rhombohedral BaTiO3 (R3m), -3% uniaxial strain along [0001]
functional: PBEsol
lattice parameter along the a axis: 5.675 Å
cell parameter along the c axis: 6.732 Å
theoretical density: 6.186 g cm⁻³
average nearest-neighbor distance: 2.077 Å
min. Ba–1NN distance: 2.741 Å
longest Ba bond length in the first coordination shell: 2.838 Å
experiment: unstrained BaTiO3 (P4mm): density 6.04 g/cm³; unstrained BaTiO3 (R3m): a = 5.655, c = 6.955 Å (diffraction)

AlFe3C (Pm-3m), lattice fixed to that of Ti3AlC
functional: PBEsol
average nearest-neighbor distance: 2.242 Å
⟨dNN⟩ (Fe site, 2-fold coordination): 2.070 Å

rock-salt BaS (Fm-3m), +2% uniaxial strain along [110]
functional: PW91
lowest optical-branch frequency at the BZ center (negative for an imaginary mode): 131.2 cm^-1

ordered Cd0.5Zn0.5Te (P3m1)
functional: PBE0@PBE
computed E_gap: 2.27 eV

Pb2Ge2Se3Te (Pm)
functional: rev-vdW-DF2
computed direct gap Eg,dir: 0.580 eV

WB4 (Immm)
functional: MACE-MPA-0 (machine-learned potential)
volume: 8.6 Å^3/atom
experiment: WB4 (P63/mmc): volume 7.42 Å³/atom (diffraction)

Zr2HfN3 (P-3m1), uniaxial strain ∥ [11-20]: +2.4%
functional: PET-OMAD-S (machine-learned potential)
volume: 11.8 Å^3/atom

ordered CdS0.75Se0.25 (R3m), -1% biaxial strain parallel to (0001)
functional: PBE+D3(BJ)
hole conductivity effective mass (directional harmonic mean): 0.307 m₀

Al2Mn3La3C2 (P-4m2), pressure: 8 GPa
functional: PBEsol
density of states within about 0.2 eV of the Fermi energy: 0.770 states/eV per atom
spin polarization ratio near the Fermi energy: 12.43 %
largest atomic spin magnetic moment: 2.491 μ_B

AgSn2 (P6/mmm), on the lattice of AgBi2
functional: LAK
density of states within about 0.2 eV of the Fermi energy: 0.452 states/eV per atom
average band velocity magnitude at EF: 8.879 10⁵ m/s

CsK2Ni2F9 (P63/mmc)
functional: r²SCAN
net spin moment: 0.14 μ_B/atom

AlScO3 (R32)
functional: PBEsol
volume: 10.0 Å^3/atom
experiment: AlScO3 (Pnma): volume 9.30 Å³/atom (diffraction)

InLiOTe (Pmm2)
functional: PBEsol
lowest optical-branch frequency at the BZ center (negative for an imaginary mode): 57.91 cm^-1

Ir3RuO8 (R-3), -1.6% biaxial strain parallel to (0001)
functional: AM05
volume: 9.4 Å^3/atom

MnP-type NiSi
functional: PBE
volume: 12.2 Å^3/atom
experiment: volume 12.15 Å³/atom (diffraction)

CuO (P42/mmc), ε_biax = +3% in the (001) plane, all other strains zero
functional: PBE
density of states within about 0.2 eV of the Fermi energy: 0.564 states/eV per atom
average band velocity magnitude at EF: 2.944 10⁵ m/s
strain energy: 13.83 meV per atom
mean in-plane stress (negative in compression): 7.317 GPa

TaCo2 (Fd-3m)
functional: r²SCAN
net spin moment: 1.04 μ_B/atom

Al3AsSb2 (P3m1), -3% biaxial strain parallel to (10-10)
functional: revTPSS
effective mass of electrons: 0.14 m₀

FeCoPtNi (Pmmm), -1.2% biaxial strain in the (010) plane
functional: PBEsol
lattice parameter along the a axis: 3.541 Å
b-axis length: 3.659 Å
cell parameter along the c axis: 3.641 Å
theoretical density: 12.98 g cm⁻³
average nearest-neighbor distance: 2.539 Å
min. Co–1NN distance: 2.539 Å

ordered W0.5Mo0.5SSe (Pm), +2% biaxial strain parallel to (001)
functional: PBE+D3(BJ)
lattice parameter along the a axis: 5.673 Å
b-axis length: 3.278 Å
cell parameter along the c axis: 12.40 Å
theoretical density: 7.230 g cm⁻³
average nearest-neighbor distance: 2.459 Å
min. S–1NN distance: 2.417 Å

nitratine (NaNO3), +1.5% biaxial strain parallel to (0001)
functional: PBEsol
volume: 12.6 Å^3/atom
experiment: unstrained NaNO3 (R-3c): volume 12.48 Å³/atom (293 K, diffraction)

TaMoN2 (P4/mmm)
functional: PBE
lowest optical-branch frequency at the BZ center (negative for an imaginary mode): -345.4 cm^-1

FeAgGa2 (Amm2)
functional: LDA
density of states within about 0.2 eV of the Fermi energy: 0.639 states/eV per atom
average band velocity magnitude at EF: 3.236 10⁵ m/s
spin polarization ratio near the Fermi energy: -53.95 %
largest atomic spin magnetic moment: 2.208 μ_B

Ta5NbN6 (Cm), +1% biaxial strain in the (010) plane
functional: r²SCAN
density of states within about 0.4 eV of the Fermi energy: 0.103 states/eV per atom
strain energy: 4.647 meV per atom
mean in-plane stress (negative in compression): 6.774 GPa